First-principles data

Calculations on HfVS4 in P21/m with PBEsol yield a bulk modulus K of 86 GPa.

With PBE, we obtain for rock-salt TaC in Fm-3m, #225 a bulk modulus K of 330 GPa. In the lab, TaC (Fm-3m) shows a bulk modulus of 330 GPa.

With PET-OMat-S (machine-learned potential), we obtain for CaMg2Bi2 in P-3m1, #164 (on the lattice of CaMg2Sb2) a bulk modulus K of 45 GPa. Experiment gives unstrained CaMg2Bi2 (P-3m1) a bulk modulus of 36 GPa (resonant ultrasound spectroscopy).

With AM05, we obtain for In3GaP4 in P-43m, #215 a bulk modulus K of 68 GPa.